Calculated properties

SrCa₃MnO₅ (Cm, no. 8) by r2SCAN+U => calculated lowest direct bandgap 3.11 eV
ThURh₆ (Fm3̄m, no. 225) by DFT-PBE => calculated density 13.41 g cm⁻³, decomposition energy (negative if stable) 5 meV per atom, energy of cohesion 6.54 eV atom⁻¹, electronic DOS g(E_F) 1.05 per eV per atom
CuSiO2F2 (Cmcm) by DFT-HSE06 => calculated lowest direct bandgap 4.63 eV
CsZnF₃ (R3̄m, no. 166) by DFT-PBE => E_form -2.51 eV atom⁻¹
HgCdAsI (Pmma, no. 51) by DFT-HSE06 => calculated band gap 1.93 eV
CsKSe (Imma, no. 74) by DFT-PBE => magnetic moment 0.00 μB/atom
cubic CsCdCl₃ by DFT-PBE => E_form -1.52 eV atom⁻¹ [experimental value: CsCdCl3 (6-layer polytype, P63/mmc): formation enthalpy = -873 kJ/mol (powder, 298.1 K, solution calorimetry)]
Na2HgSnSe4 (I-4) by r2SCAN+rVV10 => magnetic moment 0.00 μB/atom
LaFeRuSi2 (I-4m2) by DFT-r2SCAN => E_form -0.67 eV atom⁻¹
Gd2LuRhS6 (P21/c) by the learned potential PET-OMATPES, at its own relaxed structure and not DFT's => volume V from ML-potential-only geometry optimization 20.79 Å³/atom, MLIP formation energy of the MLIP-relaxed structure -1.862 eV atom⁻¹, energy above the hull after geometry optimization with a machine-learning force field alone 64 meV per atom
RbLuSn2Se6 (P1) by r2SCAN+rVV10 => magnetic moment 0.00 μB/atom
Na2CoSe2 (Ibam) by DFT-r2SCAN => calculated density 3.81 g cm⁻³, decomposition energy (negative if stable) -15 meV per atom, energy of cohesion 3.29 eV atom⁻¹
Sr₂TaO₃(BO₃) (P2₁/m, no. 11) by DFT-HSE06 => calculated lowest direct bandgap 5.11 eV
TiMoBr₆ (P4₂/m, no. 84) by r2SCAN+U+rVV10 => decomposition energy (negative if stable) 39 meV per atom
CsCo₂Te₂ (Cmmm, no. 65) by DFT-r2SCAN => calculated band gap 0.38 eV
Ca₂VO₄ (Fd3̄m, no. 227) by DFT-r2SCAN (remark: the magnetic order is undecided) => magnetic moment 0.00 μB/atom
Pt3VO8 (P-3m1) by DFT-r2SCAN => calculated density 8.76 g cm⁻³, decomposition energy (negative if stable) 171 meV per atom, energy of cohesion 4.69 eV atom⁻¹, electronic DOS g(E_F) 0.08 per eV per atom
CeAg2Al5 (Immm) by DFT-r2SCAN => calculated density 5.27 g cm⁻³, decomposition energy (negative if stable) 36 meV per atom, energy of cohesion 3.70 eV atom⁻¹, electronic DOS g(E_F) 0.34 per eV per atom
Mn₂Al₃Si₂ (I4/mmm, no. 139) by DFT-r2SCAN => mean atomic volume 12.4 Å³/atom
Zr₂AgIn (I4/mmm, no. 139) by DFT-r2SCAN (remark: the magnetic order is undecided) => largest atom-resolved magnetic moment 0.47 μ_B, μ_0M_s 0.00 T, modulus of the electron spin polarization P(E_F) 0.0 %, min(E_non-FM) − E_FM -1 meV per magnetic atom
BiThTe (P4/nmm, no. 129) by r2SCAN+rVV10 => bulk modulus B_0 73 GPa
LiH3F4 (R32) by DFT-PBE => calculated density 1.94 g cm⁻³, energy of cohesion 3.56 eV atom⁻¹
Fe2(AsO4)(PO4) (C2) by r2SCAN+U => calculated lowest direct bandgap 3.30 eV
BeIn2O4 (Fd-3m) by DFT-PBE => calculated lowest direct bandgap 1.76 eV
AgCl₂ (Pbca, no. 61) by DFT-PBE => magnetic moment 0.00 μB/atom
ScBr₃ (R3̄, no. 148) by r2SCAN+D4 => mean atomic volume 30.6 Å³/atom
Li₂AgAs (F4̄3m, no. 216) by DFT-PBE => calculated density 5.14 g cm⁻³, decomposition energy (negative if stable) 21 meV per atom, energy of cohesion 2.65 eV atom⁻¹, electronic DOS g(E_F) 0.004 per eV per atom
Sc₃Cu₃Sb₄ (I4̄3d, no. 220) by r2SCAN+rVV10 => mean atomic volume 19.7 Å³/atom
NbBe3 (R-3m) by DFT-PBE => calculated band gap 0.00 eV
Hf₃V₂Pt₃C (P6₃/mcm, no. 193) by DFT-r2SCAN => E_form -0.91 eV atom⁻¹
KMo₃Te₃ (P6₃/m, no. 176) by r2SCAN+rVV10 => mean atomic volume 26.4 Å³/atom
Ra₂SrTeO₆ (I4/m, no. 87) by DFT-PBEsol => mean atomic volume 16.2 Å³/atom